## full-Heusler Co2MnSi, [110], [001] shear strain component = +2.25%
AM05 results
electronic density of states near the Fermi level (within about 0.2 eV): 0.320 states/eV per atom
average band velocity magnitude at EF: 4.887 10⁵ m/s
degree of spin polarisation around EF: 87.69 %
largest single-site spin moment (m_max): 2.958 μ_B
E(ε) − E(0): 2.917 meV/atom
τ: 3.797 GPa
measured: unstrained Co2MnSi (L21, Fm-3m): ordered moment 3.6 μB (for Mn)

## ordered In0.5Al0.5N (space group P3m1)
DFT-PBEsol results
remark: without LO-TO splitting
ω_max(Γ): 707 cm-1

## monoclinic GaAlO3 (space group C2/m)
DFT-PBEsol results
minimum first-shell distance around O: 1.766 Å
longest O bond length in the first coordination shell: 2.070 Å

## WPtSe4 (space group P2/m), at a pressure of 1.5 GPa
DFT (LDA) results
electronic density of states near the Fermi level (within about 0.2 eV): 0.519 states/eV per atom

## LaBiAl2O6 (space group P-3m1)
SevenNet-0 (machine-learned potential) results
mean atomic volume: 13.4 Å³/atom

## cubic cesium lead tribromide, +3% [110] uniaxial strain, lateral dimensions fixed
DFT (LDA) results
direction-averaged hole mass mh (harmonic mean): 0.149 m_e
measured: unstrained CsPbBr3 (Pnma): hole mass 0.24 m_e (single crystal, angle-resolved photoelectron spectroscopy)

## ZrWC2 (space group P-6m2), +2.4% biaxial strain in the (0001) plane
DFT-PBEsol results
electronic density of states near the Fermi level (within about 0.2 eV): 0.645 states/eV per atom
average band velocity magnitude at EF: 2.947 10⁵ m/s
E(ε) − E(0): 23.22 meV/atom
half-trace of the in-plane stress tensor (compression negative): 13.27 GPa

## ordered BaHg0.5Zn0.5O2 (space group P4/mmm), ε_biax = +2% in the (001) plane
PBE+D3 results
E(ε) − E(0): 7.383 meV/atom
half-trace of the in-plane stress tensor (compression negative): 3.001 GPa

## TiTaCo2Al8 (space group Imm2), ε_biax = +3% in the (001) plane
PET-OMat-S (machine-learned potential) results
E(ε) − E(0): 17.67 meV/atom
half-trace of the in-plane stress tensor (compression negative): 6.065 GPa

## WSeTe, sheet, -2.4% biaxial strain in its plane
PET-MAD-S 1.6 (machine-learned potential) results
E(ε) − E(0): 10.83 meV/atom
mean in-plane 2D stress (positive = tensile): -2.291 N/m

## K2TlRuF6 (space group Fm-3m)
DFT-PBE results
total magnetic moment per atom: 0.10 μ_B/atom

## ordered NaTa0.5Nb0.5O3 (space group P4/mmm)
HSE06@PBE results
calculated Eg: 3.64 eV

## YZnGaO4 (space group R3m), ε_biax = +0.8% in the (10-10) plane
DFT-PBEsol results
mean atomic volume: 12.3 Å³/atom

## ZnTiCl6 (space group R-3)
DFT-PBEsol results
formation energy per atom: -1.36 eV per atom

## RuPtAgAl (space group F-43m)
DFT-PBEsol results
elastic tensor component C44: 93.87 GPa
Voigt-Reuss-Hill Poisson ratio ν_VRH: 0.376
longitudinal sound velocity vl (polycrystalline): 4.787 km/s
vt (polycrystal): 2.133 km/s
Debye characteristic temperature from elastic data: 293.2 K

## magnesium silicide (Mg2Si) (space group Fm-3m)
SevenNet-0 (machine-learned potential) results
B0: 54 GPa
measured: bulk modulus 55 GPa (Voigt average from measured stiffnesses)